First-principles data

[DFT (r2SCAN)] Sm2Pd2In [P4/mbm]: heat of formation = -0.91 eV per atom
[DFT (r2SCAN)] L12 MnZn3 [Pm-3m]: maximum magnetic moment on an individual atom = 3.56 μB, saturation magnetization = 0.00 T, magnitude of the spin polarization at the Fermi level = 0.00 %, E(lowest non-FM order) − E(FM) = -39 meV per magnetic atom [expt.: MnZn3 (α): ordered moment = 2.5 μB (for Mn, neutron diffraction)]
[phonons at Γ and the response to a field (r²SCAN)] Ag2CdSiS4 [Pmn21, No. 31]: ε_static as supplied to AMSET = 8.8, effective polar optical phonon energy = 28 meV
[DFT (r2SCAN)] Be2SnSiP4 [I-4, No. 82]: mean atomic volume = 18.2 Å^3/atom
[DFT (r2SCAN)] KSrNb2O6 (potassium strontium niobium oxide) [P4/mmm, No. 123], (102) slab: E_surf = 1.27 J m⁻²
[DFT (r2SCAN)] AgAuO2 (silver gold oxide) [P21/c, No. 14]: electronic part of the relative permittivity at the r²SCAN level = 8.25
[r²SCAN, for the best-conducting or the mean polarisation] Nb4GeC2 [Cmcm, No. 63] (remark: above a zero of ε1 at 0.41 eV that is too damped to count): energy of the lowest-lying plasmon mode for the most conducting or the mean polarization = 21.39 eV
[r²SCAN+rVV10] ZrNiSn half-Heusler: r2SCAN-BTE κl ∥ a at 300 K = 18.45 W/mK, b-axis κl at T = 300 K obtained by solving the BTE with the r²SCAN functional = 18.45 W/mK, lattice thermal conductivity κL in the c direction at 300 K from the phonon BTE with the r2SCAN functional = 18.45 W/mK, mean free path above which phonons carry half of the heat at 300 K (Boltzmann transport, r²SCAN) = 48.3 nm, Tr(κL)/3 of the isotopically pure material at 300 K (BTE, r2SCAN functional) = 20.54 W/mK, four-phonon contribution to the total scattering rate of heat-carrying phonons at 300 K (BTE, r2SCAN) = 4.0 % [expt.: thermal conductivity = 11.14 W/(m K) (half-Heusler, 298 K), thermal conductivity = 11.4 W/(m K) (295 K, quoted from Shen et al.)]